{"formula": "LiNbO3-type ZnTiO3", "sg": "R3c", "case": "(11-20) surface, 5.1 Å film", "xc": "GGA-PBE", "electron affinity [eV]": 3.9}
{"formula": "CdI2-type hafnium(IV) sulfide", "case": "neutral H in an interstitial position (H_i), +3% biaxial strain in the (0001) plane, 27-atom supercell", "xc": "LDA", "remark": "doubtful", "net spin moment of the cell [μB]": 0.003, "largest spin moment on one atom [μB]": 0.000}
{"formula": "indium(II) telluride (InTe)", "sg": "R3m", "case": "two-dimensional structure, 2 monolayers", "xc": "PBE+D3(BJ)", "mean distance to the nearest neighbour [Å]": 2.825, "height between the outermost atoms [Å]": 14.31, "mean spacing of the layers [Å]": 8.711}
{"formula": "zirconium tin sulfide ZrSn2S6", "sg": "C2/m", "case": "two-dimensional structure, layer number N = 1", "xc": "rev-vdW-DF2", "electron affinity [eV]": 5.9}
{"formula": "Mg-Ag-Cd compound Mg4Ag5Cd", "sg": "P4/mmm", "case": "(110) face, 4.8 Å thick layer", "xc": "r2SCAN+rVV10", "computed band gap [eV]": 0.0}
{"formula": "rutile SnO2", "sg": "P42/mnm", "case": "(001) surface, 4.9 Å film", "measured": "SnO2 (P42/mnm): electron affinity 4.8 eV", "xc": "HSE", "electron affinity [eV]": 5.6}
{"formula": "magnesium cadmium zinc sulfide MgCdZn2S4", "sg": "R3m", "case": "substitutional Al on the Zn site (AlZn) (site 2 of 2), substitution level 1/8", "xc": "GGA-PBE", "remark": "doubtful", "substitution energy [eV]": 0.7}
{"formula": "cubic perovskite lead metastannate", "sg": "Pm-3m", "measured": "PbSnO3 (Fd-3m): volume 15.39 Å³/atom (diffraction)", "xc": "MACE-MPA-0 (machine-learned potential)", "volume [Å³/atom]": 14}
{"formula": "vanadium niobium carbide VNbC2", "sg": "R-3m", "case": "(10-10) face, 4.4 Å thick layer", "xc": "BLYP", "density of states within about 0.2 eV of the Fermi level [states/eV per atom]": 0.529}
{"formula": "platinum palladium sulfide PtPdS4", "case": "two-dimensional structure", "xc": "rev-vdW-DF2", "electron affinity [eV]": 5.2}
{"formula": "Au-Cu compound Au7Cu", "sg": "C2/m", "case": "neutral O in an interstitial position (O_i), 24-site supercell", "xc": "LDA", "density of states within about 0.4 eV of the Fermi level [states/eV per atom]": 0.295}
{"formula": "GeSi3O8", "sg": "P2/m", "case": "substitutional N on the O site (NO) (site 3 of 4), substitution level 1/32", "xc": "GGA-PBE", "net spin moment of the cell [μB]": 1, "largest spin moment on one atom [μB]": 0.545}
{"formula": "Bi3SbTe6", "sg": "Cm", "case": "two-dimensional structure, 2 monolayers", "xc": "PBE+D3(BJ)", "mean distance to the nearest neighbour [Å]": 3.057, "height between the outermost atoms [Å]": 17.66, "mean spacing of the layers [Å]": 10.13}
{"formula": "trisodium bismuthide (Na3Bi)", "sg": "Fm-3m", "xc": "GGA-PBEsol", "volume [Å³/atom]": 27}
{"formula": "rock-salt scandium monoarsenide", "sg": "Fm-3m", "case": "neutral Cu in an interstitial position (Cu_i), 32-atom simulation cell, Sc-rich chemical potentials", "xc": "PET-OMat-S (machine-learned potential)", "formation energy [eV]": 0.8}
{"formula": "GeSi3", "sg": "C2", "case": "neutral Si-on-Ge antisite defect (SiGe), 24-atom simulation cell, Si-rich chemical potentials", "xc": "SevenNet-l3i5 (machine-learned potential)", "formation energy [eV]": 0.4}
{"formula": "silicon(IV) sulfide (SiS2)", "case": "two-dimensional structure", "xc": "GGA-PBEsol", "ionization energy [eV]": 5.5}
{"formula": "LiHg", "sg": "R-3m", "case": "neutral N interstitial, 32-atom cell, Li-rich", "xc": "PBE+D3", "remark": "doubtful: it includes the strain energy of another functional's geometry", "formation energy [eV]": 0.4}
{"formula": "rutile rhodium(IV) oxide(001) surface", "case": "7.7 Å thick layer", "xc": "GGA-PBEsol", "density of states within about 0.2 eV of the Fermi level [states/eV per atom]": 0.878}
{"formula": "Ti3Se2O4", "sg": "C2", "case": "neutral O vacancy (VO) (site 2 of 3), 27-site supercell, all Δμ = 0 relative to the elemental phases", "xc": "revPBE", "remark": "doubtful: it includes the strain energy of another functional's geometry", "formation energy [eV]": 5.9}
{"formula": "zirconium titanium nitride ZrTi2N3", "sg": "P-3m1", "case": "(10-10) face, 5.3 Å thick layer", "xc": "GGA-PBE", "work function [eV]": 4.0}
{"formula": "stranskiite (Zn2CuAs2O8)", "case": "(001) face, 18.8 Å thick layer", "xc": "GGA-PBEsol", "net magnetic moment [μB/atom]": 0.1}
{"formula": "hafnium zirconium sulfide HfZrS4", "sg": "I-4m2", "case": "(100) face, 5.1 Å thick layer", "xc": "r²SCAN", "surface energy [J/m2]": 0.3}
{"formula": "TiSSe", "sg": "P3m1", "case": "sheet, 1 layer", "xc": "vdW-DF", "remark": "doubtful", "work function [eV]": 5.5}
{"formula": "Sc-Ag compound ScAg2", "sg": "I4/mmm", "case": "(001) face, 4.5 Å thick layer", "xc": "optB88-vdW", "work function [eV]": 4.1}
{"formula": "C15b Ni5Zr", "case": "substitutional Pd on the Ni site (PdNi) (6-fold site), Pd doping level: 20%", "xc": "GGA-PBEsol", "remark": "doubtful", "density of states within about 0.4 eV of the Fermi level [states/eV per atom]": 1.137, "spin polarisation near the Fermi level [%]": -18.73}
{"formula": "BeZn2SSe2", "sg": "P3m1", "case": "(11-20) surface, 3.8 Å film", "xc": "GGA-PBEsol", "surface energy [J/m2]": 0.3}
{"formula": "C38-type manganese aluminum germanide", "measured": "ordered moment 1.7 μB (Cu2Sb type, for Mn, M(I) site)", "xc": "WC", "density of states within about 0.4 eV of the Fermi level [states/eV per atom]": 0.492, "spin polarisation near the Fermi level [%]": -38.30, "largest spin moment on one atom [μB]": 1.743}
{"formula": "rhombohedral barium metatitanate", "sg": "R3m", "measured": "volume 12.83 Å³/atom (diffraction)", "xc": "revPBE", "volume [Å³/atom]": 14}
{"formula": "SnPbSSe(11-20) surface", "sg": "R3m", "case": "4.2 Å thick layer", "xc": "HSEsol", "computed band gap [eV]": 1.9}
{"formula": "AgAuS", "sg": "Cmcm", "case": "(100) surface, 6.7 Å film", "xc": "GGA-PBEsol", "ionization energy [eV]": 5.2}
{"formula": "lead aluminum sulfide PbAl2S4", "sg": "Cccm", "xc": "r²SCAN", "computed widest gap near the Fermi level [eV]": 3.097, "computed gap between filled and empty levels [eV]": 3.097}